WC gives Li2VAlO4 (space group Pmmn) a calculated widest gap in the density of states around E$_F$ of 2.463 eV and a calculated energy gap between occupied and unoccupied states of 0.000 eV. LDA predicts that PbSnSeTe (space group R3m) has a calculated widest gap in the density of states around E$_F$ of 0.276 eV and a calculated energy gap between occupied and unoccupied states of 0.276 eV. HSE06@PBE gives neutral Al on the Ga site (Al$_{Ga}$) in GaAlN$_2$ (space group P3m1) (36-atom host supercell) a calculated widest gap in the density of states around E$_F$ of 4.343 eV and a calculated energy gap between occupied and unoccupied states of 4.343 eV. HSE06+D3(BJ)-ATM predicts that a neutral Sc-site vacancy (V$_{Sc}$) (site 2 of 2) in Sc$_2$Zn$_2$InGaO$_8$ (space group Cm) (28-atom host supercell) has a calculated widest gap in the density of states around E$_F$ of 2.207 eV, a calculated energy gap between occupied and unoccupied states of 0.421 eV, a total magnetic moment per cell of 3 μB and a max. atomic spin moment m$_s$ of 0.455 μB. PBE gives In substituting for Cd (site 2 of 3) in Cd5ZnSe6 (space group R3) (1 in 10) a calculated widest gap in the density of states around E$_F$ of 0.509 eV and a calculated energy gap between occupied and unoccupied states of 0.000 eV. PBEsol predicts that P replacing Si (P$_{Si}$) (next to 4 Ge) in Ge$_2$Si$_3$ (space group C2/m) (1 of 18 replaced) has a calculated widest gap in the density of states around E$_F$ of 0.395 eV and a calculated energy gap between occupied and unoccupied states of 0.000 eV. In experiments on CsAuBr3 (I4/mmm), the band gap is 1.6 eV (optical measurement). PBEsol+D3(BJ) gives mixed-valence perovskite CsAuBr₃ a calculated widest gap in the density of states around E$_F$ of 0.941 eV and a calculated energy gap between occupied and unoccupied states of 0.634 eV. In the lab, Al0.8Ga0.2Sb (alloy, F-43m) shows a band gap of 1.49 eV (300 K, cast ingot, p-type 8.6e17 to 2.8e18 cm-3, optical). HSE03 predicts that neutral Sb on the Al site (Sb$_{Al}$) (site 2 of 2) in GaAl$_4$Sb$_5$ (space group Cm) (50-atom host supercell) (remark: doubtful) has a calculated widest gap in the density of states around E$_F$ of 0.729 eV and a calculated energy gap between occupied and unoccupied states of 0.729 eV. HSE06@PBE gives C replacing N (C$_{N}$) (4-fold site) in AlBN$_2$ (space group Cm) (1 of 16 replaced) (remark: doubtful) a calculated widest gap in the density of states around E$_F$ of 1.931 eV. PBEsol predicts that ScInN$_2$ (space group I4$_1$/amd) has a calculated widest gap in the density of states around E$_F$ of 1.540 eV and a calculated energy gap between occupied and unoccupied states of 1.540 eV. GFN1-xTB (tight binding) gives a two-dimensional (2D) nanosheet of MoS$_2$ (molybdenum disulphide) (biaxial strain ε$_∥$ = -2.4%) a calculated widest gap in the density of states around E$_F$ of 1.971 eV and a calculated energy gap between occupied and unoccupied states of 1.971 eV. HSE06@PBE predicts that a neutral F-site vacancy (V$_{F}$) (next to 3 H) in KH$_3$F$_4$ (space group R$\bar{3}$c) (32-atom host supercell) has a calculated widest gap in the density of states around E$_F$ of 6.372 eV, a calculated energy gap between occupied and unoccupied states of 1.924 eV, a total magnetic moment per cell of 1 μB and a max. atomic spin moment m$_s$ of 0.061 μB. PBEsol gives a sheet of In2Ga2Se3Te a calculated widest gap in the density of states around E$_F$ of 1.159 eV and a calculated energy gap between occupied and unoccupied states of 1.159 eV. r²SCAN predicts that C replacing N (C$_{N}$) (3-fold site) in Sr$_6$GaN$_5$ (space group P6$_3$/mcm) (1 of 10 replaced) has a calculated widest gap in the density of states around E$_F$ of 0.606 eV and a calculated energy gap between occupied and unoccupied states of 0.606 eV. HSEsol predicts that a neutral Cd-site vacancy (V$_{Cd}$) (site 1 of 2) in Li$_4$Cd$_2$SiGeO$_8$ (space group Pm) (32-atom host supercell) has a calculated widest gap in the density of states around E$_F$ of 3.208 eV, a calculated energy gap between occupied and unoccupied states of 0.525 eV, a total magnetic moment per cell of 2 μB and a max. atomic spin moment m$_s$ of 0.456 μB. HSE06 predicts that a neutral Al vacancy (site 2 of 2) in InAl3P4 (space group I-42m) (32-atom cell) has a calculated widest gap in the density of states around E$_F$ of 1.546 eV, a calculated energy gap between occupied and unoccupied states of 0.000 eV and a max. atomic spin moment m$_s$ of 0.100 μB. When Al0.5In0.5N (alloy, wurtzite, P63mc) is measured, the optical gap is 2.56 eV (film, sputtered on sapphire, degenerate n-type 10^20-10^21 cm-3, Burstein-Moss shifted). HSE06@PBE predicts that InAlN2 (space group Pmc21) has a calculated widest gap in the density of states around E$_F$ of 2.313 eV and a calculated energy gap between occupied and unoccupied states of 2.313 eV. HSE06@PBE gives a neutral O-site vacancy (V$_{O}$) (4-fold site) in YAl$_3$O$_6$ (space group R3) (40-atom host supercell) a calculated widest gap in the density of states around E$_F$ of 3.564 eV and a calculated energy gap between occupied and unoccupied states of 3.470 eV. LDA gives Sc$_4$InN$_5$ (space group C2/m) a calculated widest gap in the density of states around E$_F$ of 0.646 eV and a calculated energy gap between occupied and unoccupied states of 0.646 eV. PBE predicts that a neutral N-site vacancy (V$_{N}$) (site 7 of 8) in SnGe$_5$N$_8$ (space group Pm) (28-atom host supercell) has a calculated widest gap in the density of states around E$_F$ of 0.307 eV and a calculated energy gap between occupied and unoccupied states of 0.000 eV. Experiment gives InP (P63mc) a band gap of 1.42 eV (nanostructure, 300 K, photoluminescence). HSE06 gives Pb replacing In (Pb$_{In}$) in WZ indium(III) phosphide (1 of 18 replaced) (remark: doubtful: the step to a band edge, which was taken from another method's bands, may not hold here) a calculated widest gap in the density of states around E$_F$ of 0.534 eV and a calculated energy gap between occupied and unoccupied states of 0.000 eV. B3LYP predicts that N replacing O (N$_{O}$) (site 3 of 3) in HfSn$_3$O$_8$ (space group C222) (with 4.17% nitrogen) has a calculated widest gap in the density of states around E$_F$ of 3.309 eV, a calculated energy gap between occupied and unoccupied states of 3.309 eV, a total magnetic moment per cell of 1 μB and a max. atomic spin moment m$_s$ of 0.625 μB. rev-vdW-DF2 gives Zn substituting for Al in In3AlN4 (space group Pm) (1 in 4) a calculated widest gap in the density of states around E$_F$ of 0.373 eV and a calculated energy gap between occupied and unoccupied states of 0.000 eV. r2SCAN+D3(BJ) predicts that Sn replacing Bi (Sn$_{Bi}$) in BaMg$_2$Bi$_2$ (space group P$\bar{3}$m1) (with 16.7% tin) has a calculated widest gap in the density of states around E$_F$ of 0.912 eV and a calculated energy gap between occupied and unoccupied states of 0.000 eV.